With HSE06, we obtain for Sr2NiCuSb2 in P-6m2 (+1.2% biaxial strain in the (0001) plane) (remark: without LO-TO splitting) a highest-frequency Γ mode without LO–TO splitting of 187 cm⁻¹.
Calculations on CdCu$_2$SiSeTe$_3$ in #8 (-3% uniaxial strain along [100], other dimensions held) with evGW0@r²SCAN yield a calculated bandgap energy of 1.06 eV.
Calculations on Nb$_5$TiC$_3$ in #146 with PBEsol (remark: without LO-TO splitting) yield a highest-frequency Γ mode without LO–TO splitting of 655 cm⁻¹.
Calculations on LiAsSe$_2$ in #160 with PBEsol (remark: without LO-TO splitting) yield a highest-frequency Γ mode without LO–TO splitting of 271 cm⁻¹.
With RS-DDH, we obtain for ε-indium monoselenide a calculated bandgap energy of 1.21 eV. Experimentally, it has a band gap of 1.31 eV (4 K, near-band-edge photoluminescence peak).
Calculations on MoNb$_4$ in #87 (+1% biaxial strain in the (001) plane, other dimensions held) with r2SCAN yield a mean nearest-neighbor separation of 2.801 Å, a minimum first-shell coordination distance d$_{min}$ of Nb of 2.801 Å and a longest Nb–X distance (X = first-shell neighbor) of 3.385 Å.
With PBEsol+SOC, we obtain for ordered Co$_2$NiAl$_{1.5}$In$_{1.5}$ in #139 (remark: doubtful: it includes the strain energy of another functional's geometry) a mixing energy relative to Co$_2$NiAl$_3$ and Co$_2$NiIn$_3$ in the P4/mmm structure of 77.79 meV/atom.
Calculations on Zn$_2$AgBa in #160 with PBEsol yield an orientation-averaged ρλ product of 14.20 10⁻¹⁶ Ω m², a ρλ figure of merit for basal-plane transport of 11.87 10⁻¹⁶ Ω m², a ρλ along the c-axis of 23.37 10⁻¹⁶ Ω m², a VRH Poisson's ratio of 0.339, an aggregate compressional wave velocity V$_P$ of 3.158 km s⁻¹ and a polycrystalline shear wave velocity of 1.558 km s⁻¹.
With r2SCAN, we obtain for ordered InPSTe$_{2.5}$Se$_{0.5}$ in #1 (+1% uniaxial strain along [010]) an a-axis lattice constant of 6.657 Å, a cell parameter along the b axis of 6.861 Å, a crystal density of 4.516 g/cm³, a mean nearest-neighbor separation of 2.330 Å, a minimum first-shell coordination distance d$_{min}$ of S of 2.049 Å and a longest S–X distance (X = first-shell neighbor) of 2.051 Å.
Calculations on ordered Rb$_{0.8}$K$_{0.2}$H in #166 with HSE06 yield a calculated bandgap energy of 3.98 eV.
With MACE-MPA-0 (machine-learned potential), we obtain for MnCoRuSn in Pmmm a lowest q = 0 optical phonon frequency ν$_{opt}$ (minus sign if imaginary) of 115.3 cm⁻¹.
With SevenNet-0 (machine-learned potential), we obtain for Li2AgPSeS3 in Cm an average volume per atom of 21.5 Å^3/atom.
Calculations on Sb$_4$GaNAs$_4$ in #82 with PET-OMAD-S (machine-learned potential) yield a compression modulus of 44 GPa.
Calculations on Nb$_2$Mg$_2$O$_7$ in #12 with PBEsol yield an average volume per atom of 13.5 Å^3/atom.
With EAM (force field), we obtain for Al$_2$CuAg$_3$ in #156 (remark: without LO-TO splitting) a highest-frequency Γ mode without LO–TO splitting of 261 cm⁻¹.
Calculations on In$_5$AgTe$_8$ in #111 with SCAN (remark: doubtful: it includes the strain energy of another functional's geometry) yield an enthalpy of formation of -0.36 eV atom⁻¹. Measurements on it find a formation enthalpy of -507 kJ/mol (at 298 K, by electromotive force measurements).
With BLYP, we obtain for CdHgBeSe$_3$ in #44 (remark: doubtful: the gap is so narrow that the bands may be inverted) a CBM effective mass of 0.04 m₀.
With MS1, we obtain for Co2SbAsS2 in P21 a calculated bandgap energy of 0.94 eV.
Calculations on cristobalite-type aluminum phosphate in #82 (-1% biaxial strain in the (001) plane) with PET-OMat-S (machine-learned potential) yield an E$_{strained}$ − E$_{unstrained}$ of 0.427 meV/atom and an average in-plane normal stress (+ tensile, − compressive) of -0.435 GPa.
With HSE03, we obtain for Rb$_3$FrTe$_2$ in #115 an average volume per atom of 55.2 Å^3/atom.
Calculations on dinickel boride in #140 (+2% biaxial strain in the (001) plane) with HSE03 yield a DOS within ~0.2 eV of E$_F$ of 0.450 states/eV per atom, an E$_{strained}$ − E$_{unstrained}$ of 9.764 meV/atom and an average in-plane normal stress (+ tensile, − compressive) of 8.616 GPa.
With HSE06, we obtain for RhPS in #198 a calculated bandgap energy of 2.27 eV.
With r2SCAN, we obtain for Sc$_2$CuO in #160 (+3% biaxial strain in the (0001) plane, other dimensions held) a DOS within ~0.2 eV of E$_F$ of 0.675 states/eV per atom, a mean carrier speed at the Fermi energy of 2.295 10⁵ m/s, an E$_{strained}$ − E$_{unstrained}$ of 20.49 meV/atom and an average in-plane normal stress (+ tensile, − compressive) of 6.998 GPa.
Calculations on SnAuCu in #166 (on the lattice of CuInSn) with r2SCAN yield a mean nearest-neighbor separation of 2.687 Å and a mean bond length between the Au site and its 10 nearest neighbours of 2.951 Å.
With PBEsol, we obtain for Rh$_2$MgSrN$_2$ in #123 a crystal density of 6.073 g/cm³, a mean nearest-neighbor separation of 2.084 Å, an a-axis lattice constant of 5.030 Å, a lattice parameter c of 3.736 Å and a mean bond length between the Sr site and its 4 nearest neighbours of 2.515 Å.
Calculations on cubic perovskite BaNbO3 in Pm-3m (at 10 GPa) with HSE06 yield a DOS within ~0.2 eV of E$_F$ of 0.165 states/eV per atom.
With LDA+U, we obtain for lithium tetraselenophosphate in #121 a CBM effective mass of 0.95 m₀.
With optB88-vdW, we obtain for ordered In$_{0.25}$Ga$_{0.75}$As$_{0.25}$Sb$_{0.75}$ in #8 (at 6 GPa) a calculated bandgap energy of 0.00 eV.
With LDA+SOC, we obtain for IrPrSi in #129 (remark: 4f moments left out) a DOS within ~0.2 eV of E$_F$ of 0.719 states/eV per atom and a maximum local spin moment of 0.000 μB.
Calculations on Li$_2$SiSe$_3$ in #9 with AM05 (remark: doubtful) yield a reciprocal of the direction-averaged inverse hole effective mass of 0.699 m₀.
Calculations on Al$_2$In$_4$PAs$_5$ in #156 with PBEsol yield a calculated bandgap energy of 0.25 eV.
With PBEsol, we obtain for osmium dioxide in #136 a resistivity ρ at 300 K of 29.5 uOhm cm. As measured, OsO2 (P42/mnm) has a resistivity of 60 μΩ cm (300 K).